Simulation summary

[r2SCAN] rhombohedral RbErS2 (R-3m, #166): calculated band gap = 0.00 eV
[WC] scheelite-type YVO4: calculated band gap = 2.87 eV [lab value: YVO4 (I41/amd): optical gap = 3.78 eV (at an unstated temperature, by optical absorption, on a single crystal)]
[HSE06] monoclinic Zr8Ir5RhNi2 (Cm, #8): calculated band gap = 0.00 eV
[PBEsol+DMFT] Zr2Mn (I4/mmm): calculated band gap = 0.00 eV